First-principles data

ZrTiSnS6 (space group P3m1)
functional: r2SCAN+D3(BJ)
remark: without LO-TO splitting
highest Γ-point phonon frequency: 375 cm⁻¹

WZrS2Se2 (space group P3m1)
functional: rVV10
remark: without LO-TO splitting
highest Γ-point phonon frequency: 365 cm⁻¹

ScSeF (space group C2/m), +2.25% biaxial strain in the (001) plane
functional: rVV10
remark: without LO-TO splitting
highest Γ-point phonon frequency: 364 cm⁻¹

Sn2GeSi (space group Fmm2)
functional: GFN1-xTB (tight binding)
remark: doubtful: it relaxed to a cell whose proportions differ from the given one's by over 8%; without LO-TO splitting
highest Γ-point phonon frequency: 352 cm⁻¹

Hf2Si (space group I4/mcm), -1% uniaxial strain along [110]
functional: PET-MAD-S 1.6 (machine-learned potential)
remark: without LO-TO splitting
highest Γ-point phonon frequency: 324 cm⁻¹

Ni2Cu2InSn (space group I4mm)
functional: DFT (PBEsol)
remark: without LO-TO splitting
highest Γ-point phonon frequency: 241 cm⁻¹

B4N3P (space group Cm)
functional: PET-MAD-S 1.6+D3(BJ) (machine-learned potential)
remark: without LO-TO splitting
highest Γ-point phonon frequency: 1115 cm⁻¹

SnSi2CGe2 (space group I-4m2)
functional: DFT (PBEsol)
remark: without LO-TO splitting
highest Γ-point phonon frequency: 507 cm⁻¹

CsBr (space group P6_3/mmc)
functional: DFT (PBEsol)
remark: without LO-TO splitting
highest Γ-point phonon frequency: 85 cm⁻¹
experiment: CsBr (Pm-3m): highest zone-centre phonon = 76.39 cm⁻¹ (measured phonon dispersion)

scheelite LuNbO4 (space group I41/a)
functional: DFT (PBEsol)
remark: without LO-TO splitting
highest Γ-point phonon frequency: 782 cm⁻¹

LaFe2Ge2 (space group I4/mmm), +1.6% uniaxial strain along [100]
functional: DFT (r2SCAN)
remark: without LO-TO splitting
highest Γ-point phonon frequency: 316 cm⁻¹

Ba2Ag2AsBi (space group P-6m2)
functional: PET-MAD-S 1.6 (machine-learned potential)
remark: without LO-TO splitting
highest Γ-point phonon frequency: 151 cm⁻¹

MgRh5 (space group P-62m), +2% biaxial strain in the (0001) plane, other dimensions held
functional: MACE-MPA-0 (machine-learned potential)
remark: without LO-TO splitting
highest Γ-point phonon frequency: 257 cm⁻¹

MgNbPt2 (space group P4/mmm)
functional: PET-OMAD-S (machine-learned potential)
remark: without LO-TO splitting
highest Γ-point phonon frequency: 293 cm⁻¹

NiCu3Ag2 (space group P-3m1), -1% uniaxial strain along [0001]
functional: PET-OMAD-S (machine-learned potential)
remark: without LO-TO splitting
highest Γ-point phonon frequency: 279 cm⁻¹

Sc2HfN (space group Immm), +1.2% biaxial strain in the (001) plane
functional: PET-OMat-S (machine-learned potential)
remark: without LO-TO splitting
highest Γ-point phonon frequency: 484 cm⁻¹

In4NP2As (space group R3m), at 2 GPa
functional: PET-MAD-S 1.6 (machine-learned potential)
remark: without LO-TO splitting
highest Γ-point phonon frequency: 529 cm⁻¹

Sr2AgAl (space group P4/mmm)
functional: DFT (PBEsol)
remark: without LO-TO splitting
highest Γ-point phonon frequency: 176 cm⁻¹

pyrite-type ZnO2
functional: r2SCAN+D4
remark: without LO-TO splitting
highest Γ-point phonon frequency: 885 cm⁻¹

RbAuH2I4 (space group I222)
functional: DFT (r2SCAN)
remark: without LO-TO splitting
highest Γ-point phonon frequency: 646 cm⁻¹

GaAl3N4 (space group R3m), on the lattice of InAl3N4
functional: DFT (r2SCAN)
remark: without LO-TO splitting
highest Γ-point phonon frequency: 758 cm⁻¹

Rb2NaAgTiSe4 (space group C222), at 2 GPa
functional: r2SCAN+D3(BJ)-ATM
remark: without LO-TO splitting
highest Γ-point phonon frequency: 346 cm⁻¹

wurtzite CdSe (space group P6_3mc), +1.6% biaxial strain in the (11-20) plane
functional: DFT (r2SCAN)
remark: without LO-TO splitting
highest Γ-point phonon frequency: 179 cm⁻¹

ScBiO3 (space group Cc)
functional: DFT (r2SCAN)
remark: without LO-TO splitting
highest Γ-point phonon frequency: 662 cm⁻¹